Calculated properties

CdI2-type TiTe2, sheet, 4-layer by vdW-DF-C09 => E_vac − EF 5.0 eV; vs measured: TiTe2 (1T-CdI2 type, P-3m1): work function = 5.5 eV ((001) face, very-low-energy electron diffraction)
NiAs-type ZrTe (P63/mmc), (11-20) surface, 7.5 Å film by PBE => E_vac − EF 3.8 eV
orthorhombic PtGe (010), 7.4 Å thick film by PBEsol => E_vac − EF 4.8 eV
rutile-type PdF2 (001) (#136), 3.5 Å thick film by PBEsol (remark: doubtful) => E_vac − EF 5.5 eV
MnP-type NiSi (100) (#62), 7.7 Å thick film by RPBE => E_vac − EF 4.6 eV; vs measured: NiSi (Pnma): work function = 4.82 eV
WC-type MoN (11-20), 8.6 Å thick film by PBE => E_vac − EF 4.3 eV; vs measured: MoN (phase not stated): work function = 5.33 eV (capacitor top electrode material)
Zintl phase NaTl (001), 9.3 Å thick film by PBEsol => E_vac − EF 2.9 eV
ordered Mg0.5Hg0.25Zn0.25O (010) (#38), 8.0 Å thick film by revPBE+D3(BJ) (remark: doubtful: the cells may differ in a second way, such as a distortion that only some of them made, so their differences needn't come from the stated change) => E_vac − EF 5.1 eV
HfTaC2 (11-20) (#166), 4.8 Å thick film by PBEsol => E_vac − EF 3.9 eV
CuO (101) (#131), 10.3 Å thick film by PBE+U => E_vac − EF 5.1 eV; vs measured: CuO (C2/c): work function = 5.34 eV (photoemission)
SiTe2, In_Si in a sheet, x_In = 8.33% by PBE => E_vac − EF 4.9 eV
WMo2 (Fmmm), (001) surface, 13.4 Å film by PBE => E_vac − EF 4.5 eV
VMnC (100) (#119), 3.9 Å thick film by PBEsol (remark: doubtful) => E_vac − EF 4.6 eV
ordered Zr0.5Ti0.5Si (100) (#31), 3.7 Å thick film by PBEsol => E_vac − EF 4.1 eV
ordered W0.4Mo0.6 (100) (#12), 19.2 Å thick film by PBEsol => E_vac − EF 4.2 eV
MgFeF4, (100) film, film thickness ca. 10 Å, Miller indices {110} referred to the underlying tetragonal lattice by PBEsol => E_vac − EF 5.3 eV